Simulation summary

Q: What does HSE06 give for the (1 0 0) surface plane of tetragonal LaPdMnGe2 (I-4m2) (film thickness 8.5 Å)?
A: The net moment is 0.83 μB per atom.

Q: What does HSE06 give for the (0 1 0) surface plane of α-copper pyrovanadate (film thickness 15.2 Å) (remark: not the ground state)?
A: The calculated band gap is 2.61 eV.
Measurements on bulk Cu2V2O7 (Fdd2) find a band gap of 2.13 eV (powder, diffuse reflectance).

Q: What does HSE06 give for Nb on the Ta site (site 3 of 3) in trigonal ZrTa5Al2C4 (P-3m1) (1/20 substitution)?
A: The density of states within about 0.4 eV of the Fermi level is 0.205 states/eV per atom.

Task: estimate the PBEsol result for the (1 1 0) surface plane of tetragonal RuIr4Co3 (P4/mmm) (film thickness 3.7 Å).
Answer: work function 5.37 eV

Q: What does r²SCAN give for a neutral Ni vacancy (site 2 of 4) in Ni9CuSi2 (P4/mmm) (48-atom cell)?
A: The density of states within about 0.4 eV of the Fermi level is 0.800 states/eV per atom, the spin polarisation near the Fermi level is -42.50 %, the net spin moment of the cell is 10.5 μB and the largest spin moment on one atom is 0.604 μB.

Task: estimate the PBEsol result for a neutral Au vacancy defect in rhombohedral Mn2AuN (R-3m) (cell size N_atoms = 28).
Answer: density of states within about 0.4 eV of the Fermi level 0.630 states/eV per atom, spin polarisation near the Fermi level -36.27 %, net spin moment of the cell 32.09 μB and largest spin moment on one atom 2.192 μB

Q: What does DD-r2SCANH give for a neutral O interstitial in CsPb2F5 (I4/mmm) (32-atom cell)?
A: The calculated widest gap near the Fermi level is 4.886 eV and the calculated gap between filled and empty levels is 4.886 eV.

Q: What does mBEEF give for hexagonal SnTe (tin telluride) (P6_3/mmc) (remark: doubtful: it includes the strain energy of another functional's geometry)?
A: The energy of formation is -0.17 eV per atom.
In experiments on SnTe (Fm-3m), the formation enthalpy is -60.6 kJ/mol (give or take 0.043, at 298 K, by mass spectrometry of the vapour).

Q: What does r²SCAN give for orthorhombic Ti2Ir3Pt3 (Pmmm)?
A: The density of states within about 0.4 eV of the Fermi level is 0.453 states/eV per atom.

Q: What does r²SCAN give for the (0 1 0) surface plane of monoclinic PbCd2Se3 (C2/c) (film thickness 18.5 Å)?
A: The electron affinity is 4.06 eV.

Q: What does EAM (force field) give for orthorhombic Au5Cu3Ni (Fmm2)?
A: The bulk modulus is 142 GPa.

Task: estimate the LDA result for the (11-20) surface plane of rhombohedral Ba2AuCu (R3m) (film thickness 6.8 Å).
Answer: surface energy 0.87 J/m²